First-principles data

Mg3NH3 (Pm-3m) by DFT-PBEsol → softest optical mode frequency at q = 0 (negative if unstable) 186.9 1/cm, average electronic part of the relative permittivity 4.688, zero-frequency electronic refractive index (directional average) 2.165, birefringence Δn (ne − no) 0.000
ZrGe2SiO8 (C2, no. 5) by rigid-ion Morse (force field) → mean atomic volume 19.4 Å3/atom
Y3In4AlN8 (C222, no. 21), +3% [100] uniaxial strain by DFT-PBEsol → mean atomic volume 13.0 Å3/atom
ScSb2FeO6 (R3m) by DFT-PBE → calculated bandgap 0.83 eV
rutile-type ZrO2, -1.5% biaxial strain parallel to (001) by DFT-PBEsol → εs 34.7; vs measured: unstrained ZrO2 (phase not stated): static permittivity 25
Ta3NbC2 (Pm) by DFT-r2SCAN → ρ 13.13 g/cm³, average nearest-neighbor distance ⟨dNN⟩ 2.190 angstrom
PdAu3 (I4/mmm, no. 139) by DFT-PBEsol → calculated bandgap 0.00 eV
C15 ZrV2 (Fd-3m, no. 227) by SevenNet-0 (machine-learned potential) → G_Hill 2.31 GPa, polycrystalline Young's modulus (Hill) 6.89 GPa, second-order elastic constant C11 145.1 GPa, second-order elastic constant C12 134.5 GPa, second-order elastic constant C44 1.23 GPa, Poisson's ratio (Voigt–Reuss–Hill average) 0.492; vs measured: Young's modulus 54.5 GPa (resonant ultrasound spectroscopy)
Sr2NbSnO6 (P4/mmm, no. 123) by DFT-PBE → mean atomic volume 13.9 Å3/atom
Ba2HfZrO6 (P4/mmm, no. 123), -2.4% biaxial strain in (110), no Poisson relaxation by DFT-PBEsol → softest optical mode frequency at q = 0 (negative if unstable) 85.44 1/cm, average electronic part of the relative permittivity 4.845, zero-frequency electronic refractive index (directional average) 2.201
CuAu-ordered Ga0.5Al0.5As (P-4m2, no. 115) by DFT-PBEsol → calculated bandgap 1.15 eV
PbSnO3 (Pm-3m, no. 221), under 20 GPa by CHGNet 0.3.0 (machine-learned potential) → bulk modulus 244 GPa
B11 ZrAg (P4/nmm, no. 129) by EAM (force field) (remark: doubtful: it relaxed to a cell whose proportions differ from the given one's by over 8%) → mean atomic volume 20.4 Å3/atom; vs measured: volume 19.85 Å³/atom (diffraction)
GaB7N4P4 (Pmm2, no. 25) by GFN1-xTB (tight binding) → calculated direct band gap 0.532 eV
HfMoCN (P3m1, no. 156) by DFT-PBEsol → mean atomic volume 11.0 Å3/atom
ordered Mg0.2Hg0.8Se (I-4m2, no. 119) by PBE0 → calculated bandgap 0.85 eV